First-principles data

Formula & Symmetry & System & measured & Functional & Remark & Result \\
\hline
2H-WS2 & - & two-dimensional crystal, 2-layer-thick film & bulk WS2 (P63/mmc): smallest direct gap = 1.97 eV (spectroscopic ellipsometry) & r2SCAN & - & calculated minimum direct band gap 1.931 eV \\
W3Mo5 & Pmmm & neutral Mo vacancy (site 2 of 4), 32-atom cell & - & PBE & - & avg. 1NN radial relaxation around the defect (+ outward, − inward) -0.023 Å; largest atomic shift in the host crystal 0.031 Å \\
SnGe & P63/mmc & (11-20) surface, 8.2 Å film & - & PBE & - & E_vac − EF 4.36 eV \\
wurtzite AlN & P63mc & neutral N vacancy, 36-atom cell, Al-rich & - & PBE & doubtful: it includes the strain energy of another functional's geometry & E_form 3.13 eV \\
B2 AlRh & Pm-3m & - & - & PBE & doubtful & electronic density of states near the Fermi level (within about 0.4 eV) 0.306 states/eV per atom \\
(1 0 0)-oriented Zr2N surface & P42/mnm & 8.1 Å thick film & - & PBEsol & - & specific surface energy 2.57 J/m^2 \\
orthorhombic PtSi & Pnma & (001) surface, 6.0 Å film & PtSi (Pnma): work function = 5.4 eV (approximate mid-value of reported values) & PBEsol & - & E_vac − EF 4.75 eV \\
AlCl3 & C2/m & Zn dopant on an Al site (Zn(Al)), 25% Zn doping, -1.5% biaxial strain in the (001) plane & - & PBEsol+D3(BJ) & doubtful: the moment doesn't fit the electron count, so bands are partly filled on this k-mesh & net spin magnetic moment per cell 0.868 μB; maximum atom-resolved spin moment 0.127 μB \\
(1 1 0)-oriented LiPN2 surface & I-42d & 6.4 Å thick film & - & HSE06@PBE & - & calculated minimum direct band gap 4.700 eV \\
Ti2N2ClBr & Pmm2 & two-dimensional crystal, 3-layer-thick film & - & r2SCAN+rVV10 & doubtful & conduction band minimum below the vacuum level 5.57 eV \\
YSi2TaO8 & I-4 & neutral Si-site vacancy (V(Si)) (site 1 of 2), 24-atom supercell & - & r2SCAN & - & net spin magnetic moment per cell 4 μB; maximum atom-resolved spin moment 0.672 μB \\
Ni3CuSn2 & P-6m2 & - & - & PBE & - & calculated bandgap 0.00 eV \\